C10H10F6N2Ti (#72)
functional: r2SCAN+rVV10
atomic volume: 9.2 Å3/atom

Cr5B2P (#140)
functional: r²SCAN
atomic volume: 10.1 Å3/atom

SnRbSe2S (#2)
functional: r2SCAN+rVV10
atomic volume: 30.1 Å3/atom

Bi2SnRh7Te2 (#12)
functional: r²SCAN
atomic volume: 19.8 Å3/atom

TbCsGeS4 (#4)
functional: r2SCAN+rVV10
atomic volume: 27.2 Å3/atom

CuRh9Cr2 (#123)
functional: r²SCAN
atomic volume: 13.4 Å3/atom

C3H6ClN3O4 (#36)
functional: r2SCAN+rVV10
atomic volume: 9.7 Å3/atom
experiment: volume 10.23 Å³/atom (293 K, diffraction)

MnSrSbF (#129)
functional: r²SCAN
atomic volume: 22.1 Å3/atom